Ti4GaSn (P-6m2) by r²SCAN → lattice parameter a 4.625 Å, c 5.554 Å, mass per unit volume 6.130 g/cm3, mean nearest-neighbor separation 2.692 Å
cubic manganese gold cobalt germanide (MnAuCoGe) (F-43m, cubic), on the lattice of MnRhCoGe by DFT-LDA → magnetic moment per atom 0.95 μ_B/atom
tetragonal samarium bismuth oxide (Sm2BiO2) (I4/mmm, tetragonal) by GGA-PBEsol → average volume per atom 21.0 Å³/atom
orthorhombic Cs2GeTe2 (Ibam, orthorhombic) by PET-OMAD-S+D3(BJ) (machine-learned potential) → enthalpy of formation -0.67 eV/atom
PtCo3Al4 (P4/mmm) by HSE (remark: doubtful: it includes the strain energy of another functional's geometry) → enthalpy of formation -0.61 eV/atom
MgCd3Se3Te (Amm2), on the lattice of MgZn3Se3Te by r²SCAN (remark: doubtful: a control may not isolate what it is meant to, or may not be quite as described) → orientationally averaged effective hole mass (harmonic average) 0.332 m₀
Ta2NbPO10 (Cm) by PET-OMat-S (machine-learned potential) (remark: without LO-TO splitting) → highest-frequency Γ mode without LO–TO splitting 992 cm⁻¹
1T-platinum diselenide, +1% uniaxial strain along [11-20] by rev-vdW-DF2 → density of states within about 0.2 eV of the Fermi energy 0.282 states/eV per atom, average band velocity magnitude at EF 4.278 10⁵ m/s, energy difference ΔE with respect to the unstrained lattice 0.762 meV/atom, σ (uniaxial, tension positive) 1.224 GPa
orthorhombic AgTeS2 (Pmn21, orthorhombic) by r²SCAN → average volume per atom 24.9 Å³/atom
CrB-type YCo by GGA-PBEsol → enthalpy of formation -0.19 eV/atom
Mg3Hg2Se5 (R3m) by GGA-PBEsol → average volume per atom 27.3 Å³/atom
orthorhombic intermetallic CaAg2 (Imma, orthorhombic) by r²SCAN → longest center-to-vertex distance in the Ca coordination polyhedron 4.048 Å
NbNiSi3 (Cmmm), +0.8% uniaxial strain along [001] by r²SCAN → average volume per atom 14.3 Å³/atom
CaCu2GeSe4 (I-4) by HSE → calculated lowest direct bandgap 1.518 eV, median of the optical transition energies 5.607 eV
monoclinic Re3S3SeTe2 (Cm, monoclinic) by DFT-LDA → density of states within about 0.2 eV of the Fermi energy 0.423 states/eV per atom, spin polarization near the Fermi level 0.95 %, maximum site-projected spin moment 0.338 μ_B
TiMoAs2 (Pmc21), +1% uniaxial strain along [001] by r²SCAN → longest center-to-vertex distance in the Ti coordination polyhedron 2.945 Å, mean transverse normal strain -0.305 %
monoclinic SnGeSi4N8 (Pm, monoclinic) by r²SCAN → smallest first-neighbour distance of tin 1.941 Å, longest center-to-vertex distance in the Sn coordination polyhedron 2.018 Å
rhombohedral vanadium tantalum niobium carbide (V2Ta3Nb2C7) (R3m, rhombohedral), +1.6% uniaxial strain along [0001] by r²SCAN → average volume per atom 10.7 Å³/atom
hexagonal Mn3Ge (P63/mmc), +1.5% uniaxial strain along [0001] by DFT-LDA → density of states within about 0.2 eV of the Fermi energy 1.625 states/eV per atom, spin polarization near the Fermi level -18.37 %, maximum site-projected spin moment 2.223 μ_B [lab value: unstrained Mn3Ge (D0_19, P63/mmc): ordered moment 2.4 μB (for Mn, 77 K, composition Mn3.4Ge)]
triclinic C14H26NiO6 (P-1, triclinic) by rVV10 → maximum site-projected spin moment 1.597 μ_B
Fe5Sn (P-3m1), -4.5% biaxial strain in the (0001) plane by v2-sregTM → density of states within about 0.2 eV of the Fermi energy 0.656 states/eV per atom, spin polarization near the Fermi level -32.64 %, maximum site-projected spin moment 2.385 μ_B
orthorhombic BeSiSb2 (Aem2, orthorhombic) by TM → energy relative to the ordered I-42d structure 25.16 meV/atom
trigonal Al3PAs2 (P-3m1, trigonal) by PET-OMat-S (machine-learned potential) → average volume per atom 17.8 Å³/atom
cubic lithium palladium antimonide (LiPd2Sb) (Fm-3m, cubic) by GW (G0W0 from PBEsol) → calculated VBM–CBM gap 0.00 eV
tetragonal ruthenium iron aluminum carbide (RuFe2AlC) (P4/mmm, tetragonal) by GGA-PBEsol (remark: without LO-TO splitting) → highest-frequency Γ mode without LO–TO splitting 689 cm⁻¹
M'-yttrium tantalate (P2/c, monoclinic) by LAK → calculated lowest direct bandgap 5.128 eV [lab value: YTaO4 (C2/c): optical gap 5.0 eV (single crystal, absorption edge from Tauc plots of polarized transmittance)]
orthorhombic calcium lead hafnium oxide (CaPb2Hf3O9) (Cmmm, orthorhombic) by r²SCAN → electron band mass 0.58 m₀
tetragonal Sc2MnFeIr2Al2 (P-4m2, tetragonal) by rVV10 → bulk elastic modulus 145 GPa
tetragonal intermetallic Co3Ni5 (I-4m2, tetragonal) by MACE-MPA-0 (machine-learned potential) → Hill-averaged shear modulus GH 112.5 GPa, aggregate Young's modulus Y (VRH) 288.5 GPa, elastic stiffness constant C11 320.7 GPa, elastic stiffness constant C12 165.7 GPa, elastic stiffness constant C13 173.5 GPa, elastic stiffness constant C33 326.9 GPa
trigonal hafnium vanadium sulfide (HfVS4) (P-3m1, trigonal) by HSE06+D3(BJ) → magnetic moment per atom 0.17 μ_B/atom
monoclinic intermetallic CoInNi4 (Pm, monoclinic) by PET-OMat-S (machine-learned potential) → average volume per atom 12.4 Å³/atom
monoclinic ruthenium tetroxide (C2/c, monoclinic), at 1.5 GPa by r2SCAN+D3(BJ) → onset of the high-absorption region (α ≥ 10/μm) 2.726 eV, optical reflectance for 589 nm light 25.02 %, refractive index at 589 nm 3.002, extinction coefficient at 589 nm 0.000, refractive index at 193 nm 1.756, extinction coefficient at 193 nm 1.455